DFT results

1. AsFLaRh (101) surface [P4/nmm], thickness t = 10.9 Å: r2SCAN+SOC work function 3.70 eV
2. FeSiY (100) surface [P4/nmm], thickness t = 10.0 Å: BEEF-vdW net moment 0.25 μB/atom
3. Ir2SSb2Se [P2_1]: r²SCAN (remark: doubtful) mean electron mass 0.47 m_e
4. GaRh2Sc4 [R-3m], Al_Ga, site fraction 1/4: r2SCAN+SOC density of states within about 0.4 eV of the Fermi level 0.562 states/eV per atom
5. gray tin (Sn), Ru_Sn, site fraction 1/32: r²SCAN density of states within about 0.4 eV of the Fermi level 0.157 states/eV per atom
6. antifluorite Li2O: r²SCAN volume 8.0 Å³/atom; vs observed: volume 8.23 Å³/atom (diffraction)
7. Ag3Au8Sr [Cm], Li_Ag (next to 4 Ag and 12 Au), Li doping level: 16.7%: r²SCAN lattice constant a 9.538 Å, lattice constant b 5.504 Å, lattice constant c 9.618 Å, mean distance from the doped site to its 16 nearest neighbours 3.218 Å, change in volume per atom -0.079 %
8. MnSn2 [I4/mcm], Ta_Sn, site fraction 1/16: MACE-MPA-0 (machine-learned potential) substitution energy 0.67 eV
9. Au4Ba2Ge3Mg [C222]: HSE06 density of states within about 0.4 eV of the Fermi level 0.358 states/eV per atom
10. CoPt2Ni2Si4, (11-20) film, about 8 Å thick: PBEsol work function 5.03 eV
11. HNaSeZn [R-3m], Cu_Zn, site fraction 1/8: MS1 net spin moment of the cell 0.999 μB, largest spin moment on one atom 0.426 μB
12. Li2ZrO3 [Cmmm], (010) surface, 9.5 Å film: r²SCAN computed band gap 4.20 eV; vs observed: bulk Li2ZrO3 (C2/c): smallest direct gap 5.5 eV (powder, UV-vis diffuse reflectance)